Simulation summary

| compound | space group | system | theory | calculated bandgap [eV] | experiment |
|---|---|---|---|---|---|
| BaNiSn | P213 | (001) surface, 10.3 Å film | r2SCAN meta-GGA | 0.00 | - |
| V2Pd3 intermetallic | I4/mmm, tetragonal | (110) surface plane, film thickness 3.8 Å | HISS | 0.00 | - |
| Sc3NiAu2 | P-3m1 | - | HSEsol | 0.00 | - |
| Ta3Mo4Cr intermetallic | P4/mmm, tetragonal | (110) surface plane, film thickness 6.7 Å | HSE06 hybrid DFT | 0.00 | - |
| RuRh4Pt4 | I4/mmm | - | HSE06 hybrid DFT | 0.00 | - |
| ZnAl3 intermetallic | - | film, in (110) orientation,, ~8 Å thick ({100} of the parent cubic lattice), outermost Al replaced by Ga | HSE06 hybrid DFT | 0.00 | - |
| K4OBr2(100) surface | I4/mmm, tetragonal | film thickness 5.1 Å | HSE06 hybrid DFT | 2.21 | - |
| PbCdSTe | R3m | (11-20) surface, 8.4 Å film | DFT (PBEsol) | 1.11 | - |
| ErOs2Si2 | I4/mmm | (100) surface, 6.2 Å film | r2SCAN meta-GGA | 0.00 | - |
| Sr2Ag2Ge (strontium silver germanide) | - | film, in (010) orientation,, film thickness ~12 Å, plane indexed on the ordered lattice, Cd replacing the outermost Ag atoms | HSE06 hybrid DFT | 0.00 | - |
| Cs3Ag2Cl3IBr | I-4m2, tetragonal | - | HSE06 hybrid DFT | 2.83 | - |
| VW5Mo6 | Immm | (001) surface, 6.6 Å film | HSE06 hybrid DFT | 0.00 | - |
| YNi3AlTl intermetallic | Imma, orthorhombic | - | DFT-LDA | 0.00 | - |
| LiNaPb2Cl6 (lithium sodium lead chloride) | R3, rhombohedral | - | r2SCAN meta-GGA | 4.37 | - |
| NbSn2 intermetallic | I4/mmm, tetragonal | - | HSE06 hybrid DFT | 0.00 | NbSn2 (Fddd): band gap = 0 eV (a metal, no gap) |
| BaCo2Ge2 | I4/mmm | (100) surface, 7.9 Å film | HSE06 hybrid DFT | 0.00 | - |
| CrRh5 intermetallic | P-62m, hexagonal | (10-10) surface plane, film thickness 12.0 Å | HSE06 hybrid DFT | 0.00 | - |
| La4Sc | - | (110) film, about 8 Å thick ({100} on the underlying cubic axes), with Y for the outermost La | HISS | 0.00 | - |
| Cs4RhO4 (cesium rhodium oxide) | C2/m, monoclinic | - | M06-SX | 2.91 | - |
| CuGeSiP3(010) surface | Cm, monoclinic | film thickness 7.5 Å | HSE06 hybrid DFT | 0.57 | - |
| TiMo2Ga2 intermetallic | P4/mbm, tetragonal | - | HSE06 hybrid DFT | 0.00 | - |
| MgLa2PtO6 (magnesium lanthanum platinum oxide) | P21/c, monoclinic | - | DFT-LDA | 2.14 | - |
| Sc5GaN6 (scandium gallium nitride) | C2/m, monoclinic | (010) surface plane, film thickness 9.4 Å | HSE06 hybrid DFT | 2.06 | - |
| Zn2CdIn3P3Se3 | Cm, monoclinic | - | evGW0@r²SCAN | 1.77 | - |